[rev-vdW-DF2] monoclinic CoC2N2S2 (space group C2/m), nanosheet, layer count 1: theoretical energy band gap = 0.00 eV [measured: bulk CoC2N2S2 (C2/m): band gap = 3.2 eV (powder, diffuse reflectance)]
[PBEsol] orthorhombic Nb4CN3 (space group Cmmm), B substituting for N (site 2 of 2), doped with 16.7% boron: length of lattice vector a = 6.249 Å, unit cell dimension b = 8.859 Å, lattice parameter c = 3.123 Å, mean distance between the dopant and its 6 nearest neighbours = 2.228 Å, relative variation of the volume per atom = 1.447 %
[PBE+D3(BJ)] Si2CGe (space group Pmn21), (110) surface, 9.2 Å film: near-Fermi-level density of states (DOS, window half-width ≈ 0.2 eV) = 0.234 states/eV per atom
[r²SCAN+rVV10] MnBi2Te4 (space group R-3m), sheet, 1 layer (remark: not the ground state): electron affinity = 3.96 eV
[PBE0] orthorhombic CdMg3H5F3 (space group Amm2), neutral H monovacancy (site 2 of 2), periodic cell with 24 atoms: theoretical highest occupied to lowest unoccupied eigenvalue gap = 1.835 eV, total spin moment per cell = 1 Bohr magnetons, maximum local spin moment = 0.157 Bohr magnetons
[PBE+D3(BJ)] GeSSe (space group P3m1), sheet, 2 layers: cleavage energy = 0.38 J m⁻²
[PBEsol] Ti2W3 (space group C2/m), (100) surface, 19.3 Å film: mean nearest-neighbour distance = 2.640 Å, distance between the top and bottom atomic planes of the slab = 17.65 Å, shortest interatomic distance = 2.495 Å
[PBE] fcc Cu, neutral vacancy, relative to the pure elements, supercell of 27 atoms: formation enthalpy = 0.95 eV [measured: Cu (fcc, Fm-3m): vacancy formation energy = 1.28 eV]
[PBE] cubic ordered In0.75Ga0.25As (space group P-43m), neutral As-on-In antisite defect, relative to the pure elements, supercell of 32 atoms: formation enthalpy = 1.52 eV
[PBEsol] cristobalite-type GeO2 (space group P41212), (001) facet, 7.3 Å thin film (remark: doubtful: it includes the strain energy of another functional's geometry): surface energy σ = 1.53 J m⁻²
[r²SCAN+D4] beta-Si3N4 (space group P63/m), neutral N monovacancy (site 1 of 2), periodic cell with 28 atoms (remark: doubtful): total spin moment per cell = 0.500 Bohr magnetons, maximum local spin moment = 0.038 Bohr magnetons
[PBEsol] L12 Rh3Hf, (111) facet, 9.0 Å thin film: near-Fermi-level density of states (DOS, window half-width ≈ 0.2 eV) = 1.025 states/eV per atom
[r2SCAN] rhombohedral ZnCuSe2 (space group R3m), (11-20) facet, 7.8 Å thin film: workfunction = 5.76 eV
[optB88-vdW] SbInSeTe2, neutral Te-on-Se antisite in a sheet, 35-atom cell (remark: doubtful): electron affinity = 4.36 eV
[PBE] trigonal Cd6Te5Se (space group P31m): E_f = -0.47 eV per atom
[PBEsol] Li3AgPd2H4 (space group Amm2) (remark: doubtful: it includes the strain energy of another functional's geometry): mixing enthalpy with respect to I4/mmm Li2PdH2 and I4/mmm Ag2PdH2 = -14.22 meV atom⁻¹